1. ZrTaNbMo$_3$C$_6$ [Pm]: MACE-MPA-0 (machine-learned potential) (remark: doubtful: the cell and its end members may not have kept one structure) excess enthalpy over a mechanical mixture of P2/m ZrTa$_2$Mo$_3$C$_6$ and P2/m ZrNb$_2$Mo$_3$C$_6$ -0.962 meV per atom
2. Mo$_4$S$_4$SeTe$_3$ [Pm], neutral missing tellurium atom (v$_{Te}$) (site 3 of 3), 24 atoms/cell: r2SCAN+D3(BJ) mean outward displacement of first-shell atoms from the defect site -0.067 Å, greatest distance moved by any host atom 0.071 Å
3. AgAl$_3$, (010)-oriented film, roughly 12 Å in thickness, a {110} face of the cubic parent, outermost silver substituted with nickel: r2SCAN+rVV10 work function Φ 4.34 eV
4. PbSnSb$_2$(11$\bar{2}$0) [P$\bar{6}$m2], film thickness 7.7 Å: MACE-MPA-0 (machine-learned potential) surface energy σ 0.22 J/m2
5. zinc blende CdSe: PBE0@PBE theoretical band gap 2.02 eV; vs lab value: band gap 1.7 eV (sphalerite, 300 K, direct)
6. α2-Ti$_3$Ga: PET-OMAD-S (machine-learned potential) volume per atom 15.7 Å3/atom; vs lab value: volume 16.54 Å³/atom (diffraction)
7. Sc2GaAlN4 [P3m1], neutral N interstitial, 32-atom cell: HSEsol theoretical occupied-unoccupied gap 1.334 eV, total magnetic moment per cell 1 μ_B, maximum local spin moment 0.317 μ_B
8. NaCrSe$_2$(11$\bar{2}$0) [R$\bar{3}$m], film thickness 3.7 Å: GGA-PBEsol maximum local spin moment 2.734 μ_B